r²SCAN+D4 predicts that SCl6 (sulfur hexachloride) [No. 82] has a ΔH_f of -0.27 eV atom⁻¹. r²SCAN+rVV10 gives orthorhombic silver indium disulfide a total magnetic moment per atom of 0.00 Bohr magnetons per atom. r²SCAN+D4 gives Sb3AsS6 [Pmc21] a total magnetic moment per atom of 0.00 Bohr magnetons per atom. r2SCAN gives Fr2SnAs2 (francium tin arsenide) [No. 72] an atomic volume of 42.1 Å^3/atom. r²SCAN+rVV10 gives Na2Ni5Co2O14 (sodium nickel cobalt oxide) [No. 147] a theoretical density of 5.02 g cm⁻³, a decomposition energy (negative if stable) of 63 meV per atom and an E_coh of 4.50 eV atom⁻¹. r²SCAN+rVV10 gives TlBi2CuTe4 [Cmc21] a theoretical density of 7.76 g cm⁻³, a decomposition energy (negative if stable) of 52 meV per atom and an E_coh of 2.92 eV atom⁻¹. r²SCANh predicts that CuBS2 [Pmc21] has a calculated minimum vertical gap between the valence and conduction bands of 2.35 eV, a theoretical density of 4.07 g cm⁻³ and a decomposition energy (negative if stable) of 46 meV per atom. Experiment gives CuBS2 (I-42d) a band gap of 3.61 eV (powder, UV-Vis diffuse reflectance). HSEsol gives CsSnBrCl2 perovskite [No. 123] a total magnetic moment per atom of 0.00 Bohr magnetons per atom. r²SCAN+U predicts that Li5V3O8 (lithium vanadium oxide) [No. 10] has a max. atomic moment of 1.40 μ_B, a magnetic polarization J of 0.00 T and an energy of the lowest non-ferromagnetic order relative to the ferromagnetic state of -12 meV per magnetic atom. r2SCAN predicts that Li2MgTa2O7 (lithium magnesium tantalum oxide) [No. 2] has a theoretical density of 6.05 g cm⁻³, a decomposition energy (negative if stable) of 29 meV per atom and an E_coh of 6.31 eV atom⁻¹. r2SCAN predicts that Li4Mn2As3 (lithium manganese arsenide) [No. 21] has a max. atomic moment of 3.95 μ_B, a magnetic polarization J of 0.29 T, a Fermi-level spin polarization magnitude of 100 % and an energy of the lowest non-ferromagnetic order relative to the ferromagnetic state of -115 meV per magnetic atom. r²SCAN+rVV10 gives Cs2ThCl6 (cesium thorium chloride) [No. 164] a ΔH_f of -2.56 eV atom⁻¹. Experimentally, it has a formation enthalpy of -2128 kJ/mol (298 K, solution calorimetry in hydrochloric acid).